Simulation summary

GW (G0W0 from PBE) predicts that monoclinic GaAl3N4 [#6] (biaxial ε_∥ = +2.25%, (001) plane) has a calculated E_g of 4.58 eV. As measured, GaAl3N4 (alloy, P63mc) has a band gap of 5.2 eV (film, doped, 295 K, photoluminescence).
HSE06@PBE gives cubic HInO2 [#205] (P213 starting geometry) a calculated E_g of 3.49 eV. When HInO2 (Pmn21) is measured, the optical gap is 3.7 eV (at an unstated temperature, by diffuse reflectance, on a powder).